Compound; Symmetry; Case; experiment; Method; Result
cubic ScPb₂TaO₆; -; -; -; DD-r2SCANH; calculated lowest direct bandgap 4.309 eV
CuGaO2; Pna21; -1.6% uniaxial strain along [001]; unstrained CuGaO2 (Pna21): band gap = 1.47 eV (powder, diffuse reflectance absorption edge); mBEEF; calculated lowest direct bandgap 0.301 eV
CsAs₄N₃O₆; No. 191; -; -; CAM-B3LYP; calculated lowest direct bandgap 7.514 eV
Pb₂STe; No. 160; -; -; DFT-HSE06; calculated lowest direct bandgap 1.007 eV
MgZnGa₂Al₂O₈; No. 44; (001)-plane biaxial strain: -0.5%; -; GW (G0W0 from r2SCAN); "calculated lowest direct bandgap 6.176 eV; median ħω of optical transitions 14.18 eV"
AlB4N5; I-4; -; -; DFT-r2SCAN; calculated lowest direct bandgap 5.247 eV
Mg₂GeSiO₆; No. 9; uniaxial strain ε = -2.4% along [001]; -; r2SCAN+rVV10; calculated lowest direct bandgap 4.308 eV
Mg₅HgS₄Te₂; No. 156; -; -; DFT-r2SCAN; calculated lowest direct bandgap 0.850 eV